Computed values

Cl substituting for C (site 5 of 6) in Cr3Ta2NbC6 in P3m1 (1 in 24) was studied in r²SCAN, where its density of states within about 0.4 eV of the Fermi level equals 0.352 states/eV per atom, its spin polarisation near the Fermi level equals 27.07 %, its net spin moment of the cell equals 25.38 μB and its largest spin moment on one atom equals 2.377 μB.

Within r²SCAN, YRh2NiSi2 in Imma is found to have a density of states within about 0.4 eV of the Fermi level of 0.368 states/eV per atom.

Within HSE06, hexagonal FePt$_{2}$ in P-62m is found to have a computed band gap of 0.0 eV.

Within optB86b-vdW, Hg at the In position (HgIn) in tetragonal AgInSe$_{2}$ (1 in 10) (remark: doubtful: it includes the strain energy of another functional's geometry) is found to have a substitution energy of 1.5 eV.

A neutral Sr-on-In antisite (SrIn) (5-fold site) in triclinic Sr$_{3}$In$_{7}$Ga$_{4}$ in P-1 (28-atom cell) was studied in r²SCAN, where its density of states within about 0.4 eV of the Fermi level equals 0.343 states/eV per atom.

Within HSE06, Sn at the Ta position (SnTa) in orthorhombic SbTaO$_{4}$ in Pnna (1 in 8) is found to have a computed widest gap near the Fermi level of 3.913 eV and a computed gap between filled and empty levels of 0.000 eV. When undoped SbTaO4 (Pna21) is measured, the band gap is 3.7 eV (powder, diffuse reflectance).

Within PBEsol, orthorhombic Nb$_{2}$Ni$_{2}$GeSi (010) in Pmc2$_{1}$ (14.2 Å film) is found to have a surface energy of 2.6 J/m2.

monoclinic La$_{3}$PSe$_{2}$ in C2/m was studied in mBEEF, where its density of states within about 0.4 eV of the Fermi level equals 0.496 states/eV per atom.

A neutral Pd-on-Zn antisite (PdZn) (site 1 of 5) in tetragonal Ca$_{2}$PdZn$_{7}$ in P-4m2 (30-atom cell) was studied in r²SCAN+SOC (remark: doubtful), where its density of states within about 0.4 eV of the Fermi level equals 0.387 states/eV per atom.

Within r²SCAN+rVV10, tetragonal HfNiSi$_{2}$ (100) in P4/nmm (3.7 Å film) is found to have a surface energy of 2.1 J/m2.

tetragonal Rh$_{3}$CoGa$_{4}$ in P4/mmm was studied in PBEsol+SOC, where its density of states within about 0.2 eV of the Fermi level equals 0.396 states/eV per atom, its largest spin moment on one atom equals 0.437 μB and its largest orbital moment on one atom, in size equals 0.023 μB.

orthorhombic PdCu$_{3}$Ag$_{5}$ in Imm2 was studied in MACE-MPA-0 (machine-learned potential), where its transverse speed of sound in a polycrystal equals 1.857 km/s and its elastic Debye temperature equals 247.8 K.